According to r2SCAN, of the electrons alone, at long wavelengths, ZnAl$_{2}$TiN$_{4}$ [Pc] has a refractive index anisotropy (Δn) of 0.082 and a refractive index n of 2.365.

At the r2SCAN+U, of the electrons alone, at long wavelengths level, MgWO$_{4}$ (magnesium wolframate) [C2/m] shows a refractive index anisotropy (Δn) of 0.020 and a refractive index n of 1.746. In the lab, MgWO4 (P2/c) shows a refractive index of 1.988 (at 633 nm, least principal value, prism coupler).

At the r2SCAN, of the electrons alone, at long wavelengths level, NaBeB3O6 [Pna21] shows a refractive index anisotropy (Δn) of 0.059 and a refractive index n of 1.526.

At the r2SCAN, of the electrons alone, at long wavelengths level, protoenstatite (magnesium metasilicate) shows a refractive index anisotropy (Δn) of 0.004 and a refractive index n of 1.638. As measured, it has a size of the birefringence of 0.01 (protoenstatite, at 589 nm). As measured, MgSiO3 (enstatite) has a refractive index of 1.66 (at 589 nm, single listed value).

According to r2SCANh, of the electrons alone, at long wavelengths, LiMgNbO4 [Imma] has a refractive index anisotropy (Δn) of 0.361 and a refractive index n of 1.886.

At the HSE06, of the electrons alone, at long wavelengths level, Hf$_{2}$GeO$_{6}$ [P4$_{2}$/mnm] shows a refractive index anisotropy (Δn) of 0.110 and a refractive index n of 2.018.

At the r2SCANh, of the electrons alone, at long wavelengths level, InAlTe$_{3}$ [Cc] shows a refractive index anisotropy (Δn) of 0.111 and a refractive index n of 2.742.

According to HSE06, of the electrons alone, at long wavelengths, Li2Nb4O11 [R3c] has a refractive index anisotropy (Δn) of 0.011 and a refractive index n of 2.193.

At the HSE06, on the structure from r2SCAN+U, of the electrons alone, at long wavelengths level, Cu$_{2}$Ge$_{3}$O$_{8}$ [C2/m] shows a refractive index anisotropy (Δn) of 0.141 and a refractive index n of 1.968.

At the r2SCAN, of the electrons alone, at long wavelengths level, CaSiN2 [Pna21] shows a refractive index anisotropy (Δn) of 0.021 and a refractive index n of 2.118.

At the r2SCANh, of the electrons alone, at long wavelengths level, MgIn$_{2}$GeN$_{4}$ [Pc] shows a refractive index anisotropy (Δn) of 0.045 and a refractive index n of 2.353.

At the r2SCAN, of the electrons alone, at long wavelengths level, TaOBr3 [P42/m] shows a refractive index anisotropy (Δn) of 0.169 and a refractive index n of 1.877.

According to r2SCAN, of the electrons alone, at long wavelengths, beta-K2SO4-type dibarium silicate has a refractive index anisotropy (Δn) of 0.029 and a refractive index n of 1.829. When it is measured, the refractive index is 1.83 (at 589 nm, greatest principal value).

According to r2SCAN, of the electrons alone, at long wavelengths, BaRe$_{2}$O$_{8}$ (barium perrhenate) [Fddd] has a refractive index anisotropy (Δn) of 0.057 and a refractive index n of 1.735.

According to r2SCANh, of the electrons alone, at long wavelengths, TiGaLaRaO₆ [R3] has a refractive index anisotropy (Δn) of 0.034 and a refractive index n of 2.204.

At the r2SCAN, of the electrons alone, at long wavelengths level, Mg$_{5}$Sn$_{3}$(CN$_{2}$)$_{2}$N$_{6}$ [R-3m] shows a refractive index anisotropy (Δn) of 0.026 and a refractive index n of 2.241.

At the r2SCAN+U, of the electrons alone, at long wavelengths level, TaVO$_{5}$ [P4/n] shows a refractive index anisotropy (Δn) of 0.214 and a refractive index n of 2.245.

According to r2SCANh, of the electrons alone, at long wavelengths, delafossite copper scandium oxide [R-3m] has a refractive index anisotropy (Δn) of 0.194 and a refractive index n of 2.235.

At the r2SCAN, of the electrons alone, at long wavelengths level, Y2Zr2O7 [P-1] shows a refractive index anisotropy (Δn) of 0.024 and a refractive index n of 2.066.

At the r2SCANh, of the electrons alone, at long wavelengths level, Zn3ZrTi2N6 [P31m] shows a refractive index anisotropy (Δn) of 0.378 and a refractive index n of 2.946.

According to r2SCAN+U, of the electrons alone, at long wavelengths, Nb3V5O20 [P1] has a refractive index anisotropy (Δn) of 0.134 and a refractive index n of 2.228.

At the PBE0, of the electrons alone, at long wavelengths level, LuCdF$_{5}$ [R-3] shows a refractive index anisotropy (Δn) of 0.001 and a refractive index n of 1.551.

At the r2SCAN+U, of the electrons alone, at long wavelengths level, Ti2WO7 [C2/m] shows a refractive index anisotropy (Δn) of 0.140 and a refractive index n of 2.371.

According to r2SCAN, of the electrons alone, at long wavelengths, NaBi$_{3}$S$_{5}$ [C2/c] has a refractive index anisotropy (Δn) of 0.443 and a refractive index n of 3.137.